| compound | symmetry | case | theory | remark | result | observed |
|---|---|---|---|---|---|---|
| PbMgSeTe | R3m | - | r2SCAN+rVV10+SOC | - | mean electron effective mass 0.34 electron masses | - |
| Hf3ZrS8 | C2/m | +1% [001] uniaxial strain | CHGNet 0.3.0+D3(BJ) (machine-learned potential) | - | energy relative to the unstrained cell 0.285 meV/atom; uniaxial stress, positive in tension 0.369 GPa | - |
| LuSc2N3 | Immm | +2.4% [001] uniaxial strain | PBE | - | volume 12.4 Å³ per atom | - |
| Na2TaBiO6 | P4/mmm | +1% [100] uniaxial strain | PBE | - | energy relative to the unstrained cell 1.199 meV/atom; uniaxial stress, positive in tension 3.028 GPa | - |
| GeBi3SbS7 | P3m1 | -3% biaxial strain parallel to (0001) | LDA | doubtful: the gap is so narrow that the bands may be inverted | mean electron effective mass 0.16 electron masses | - |
| lead selenide | Pm-3m | - | vdW-DF-cx | - | mean Fermi velocity 4.629 10⁵ m/s; energy relative to the rocksalt structure 195.6 meV/atom | - |
| LaSc2S4Br | P4/mmm | - | PBEsol | - | shear modulus (Hill average) 15.35 GPa; Young's modulus (Hill average) 42.27 GPa; elastic constant C11 92.41 GPa; elastic constant C12 59.85 GPa; elastic constant C13 36.50 GPa | - |
| InGa2B2P5 | I-4m2 | +1% biaxial strain parallel to (001) | PBEsol | - | volume 17.4 Å³ per atom | - |
| W3MoO12 | I4mm | - | PET-OMat-S (machine-learned potential) | - | lowest optical phonon at the zone centre (negative if imaginary) -142.4 cm⁻¹ | - |
| SrCuNiAs2 | I-4m2 | - | r²SCAN | - | density of states within about 0.2 eV of the Fermi level 0.360 states/eV per atom | - |
| WMoS2Se2 | P3m1 | +3% biaxial strain in (0001), no Poisson relaxation | PBE+D3(BJ) | - | calculated band gap 0.44 eV | WMoS2Se2 (alloy, P63/mmc): optical gap 1.74 eV (nanostructure, UV-Vis absorbance) |
| Hg2SSe | P3m1 | -1.2% biaxial strain in the (0001) plane | PBE+D3(BJ) | - | volume 27.6 Å³ per atom | - |
| cubic indium phosphide | F-43m | -2% biaxial strain parallel to (001) | PBE | - | calculated band gap 0.45 eV | unstrained InP (cubic (-43m), F-43m): band gap 1.35 eV |
| In5GaN6 | P3m1 | -3% biaxial strain parallel to (0001) | GFN1-xTB (tight binding) | - | energy relative to the unstrained cell 13.76 meV/atom; mean in-plane stress, positive in tension -4.495 GPa | - |
| In5P2As3 | C2 | - | r²SCAN | - | hole mass (harmonic mean over directions) 0.086 m_e | - |
| BiTaTe4 | R-3m | - | r²SCAN | - | density of states within about 0.2 eV of the Fermi level 0.625 states/eV per atom | - |
| CaSn2ZnO4 | P4mm | - | rev-vdW-DF2 | - | calculated smallest direct gap 1.791 eV | - |
| omeiite (OsAs2) | - | - | MACE-MPA-0 (machine-learned potential) | without LO-TO splitting | highest zone-center phonon frequency 297 cm⁻¹ | - |
| AlB5N6 | P-62m | - | GW (G₀W₀@PBE) | - | calculated band gap 5.43 eV | - |
| BaSrRu2O6 | Amm2 | +1% biaxial strain in the (010) plane | PBE | - | calculated band gap 0.00 eV | - |
| cubic double perovskite Ba2YBiO6 | - | 2.5 GPa | PET-MAD-S 1.6+D3(BJ) (machine-learned potential) | - | volume 15.5 Å³ per atom | Ba2YBiO6 (Fm-3m) at ambient pressure: volume 15.73 Å³/atom (diffraction) |
| ZrTaNb2N4 | R-3m | - | PBEsol | - | volume 10.8 Å³ per atom | - |
| ZnHfP2 | R3m | 1 GPa | PET-MAD-S 1.6 (machine-learned potential) | - | volume 22.2 Å³ per atom | - |
| rubidium molybdate | C2/m | +2% [100] uniaxial strain | PBE | - | hole mass (harmonic mean over directions) 4.276 m_e; energy relative to the unstrained cell 0.708 meV/atom; uniaxial stress, positive in tension 0.567 GPa | - |